* GaSe, neutral gallium-site vacancy (V_Ga) (site 1 of 3) in a sheet, 36-atom supercell: GGA-PBEsol (remark: doubtful) work function 5.5 eV
* corundum-type Ti2O3 in R-3c, rhombohedral, (0001) facet, 6.9 Å thick film: GGA-PBEsol work function 3.1 eV [expt.: Ti2O3 (R-3c): work function 3.9 eV (single crystal, (10-12) face, UHV cleaved)]
* Al3Ni2, film, in (0001) orientation,, ~10 Å thick, outermost Al replaced by Pt: PW91 work function 4.1 eV
* orthorhombic ScTaPt2 in Amm2, orthorhombic, (010) facet, 4.4 Å thick film: GGA-PBEsol work function 4.2 eV
* B2 WMo in Pm-3m, (110) surface, 9.0 Å film: GGA-PBE work function 4.7 eV
* TiSi, film, in (010) orientation,, ~9 Å thick, outermost Si replaced by Cu: GGA-PBE work function 4.1 eV
* Ru2Al3, film, in (001) orientation,, ~14 Å thick, outermost Al replaced by Ge: GGA-PBEsol work function 4.5 eV
* Ni3Pd, film, in (111) orientation,, ~8 Å thick, outermost Ni replaced by Au: r²SCAN work function 5.3 eV
* tetragonal Zr2Au in I4/mmm, tetragonal, (100) facet, 5.0 Å thick film: r²SCAN work function 3.6 eV
* graphite (C) in P63/mmc, hexagonal, two-dimensional structure, number of layers: 2: vdW-DF2 work function 4.5 eV [expt.: C (graphene, P63/mmc): work function 4.5 eV (monolayer, UPS)]
* monoclinic Pt4InSb in C2/m, monoclinic, (010) facet, 4.0 Å thick film: RPBE work function 4.6 eV
* monoclinic Ti6GaAl5 in C2/m, monoclinic, (001) facet, 11.8 Å thick film: r2SCAN+SOC work function 4.2 eV
* alpha2-Ti3Ga, (0001) facet, 16.1 Å thick film: LDA work function 4.2 eV
* trigonal LaScTe3 in P3m1, trigonal, two-dimensional structure, number of layers: 3: LDA (remark: doubtful) work function 4.5 eV
* trigonal RuCoNi in P3m1, trigonal, (11-20) facet, 5.1 Å thick film: vdW-DF-cx work function 4.2 eV
* PdNi2 in P-3m1, (11-20) surface, 5.2 Å film: GGA-PBEsol work function 4.7 eV